First-principles data

| crystal | symmetry | system | theory | volume [Å³ per atom] | experiment |
|---|---|---|---|---|---|
| Mo2Se3Te | Pmm2 | -1.5% biaxial strain in the (010) plane | MACE-MPA-0+D3(BJ) (machine-learned potential) | 21.0 | - |
| GaAlNP | Pmm2 | -2% biaxial strain in the (001) plane | PBE | 15.4 | - |
| orthorhombic AlAsGaN | Pmc21 | - | PET-OMat-S (machine-learned potential) | 16.4 | - |
| trigonal C2SiTa | P3m1 | - | PET-OMat-S (machine-learned potential) | 12.0 | - |
| Nb2O5 | P2/m | - | PBEsol | 13.8 | Nb2O5 (C2/c): volume 11.91 Å³/atom (diffraction) |
| TiO2-II | Pbcn | - | GFN1-xTB (tight binding) | 9.2 | TiO2 (P42/mnm): volume 10.41 Å³/atom (diffraction) |
| MgZn5O6 | Cm | -3.6% biaxial strain in the (001) plane | SevenNet-0 (machine-learned potential) | 11.9 | - |
| Zn4SSe2Te | Pmm2 | - | MACE-MPA-0 (machine-learned potential) | 24.3 | - |
| hexagonal silicon carbide (SiC) | P-6m2 | - | LDA | 13.1 | SiC (24-layer polytype, R3m): volume 10.37 Å³/atom (diffraction) |
| rhombohedral CuO2Sc | - | at 1.5 GPa | AM05 | 12.5 | CuO2Sc (R-3m) at ambient pressure: volume 12.75 Å³/atom (diffraction) |
| monoclinic B8FeMo | C2/m | - | PBE | 8.0 | - |
| rhombohedral AgNa3O2 | R-3m | - | PBEsol | 19.6 | AgNa3O2 (Ibam): volume 14.68 Å³/atom (diffraction) |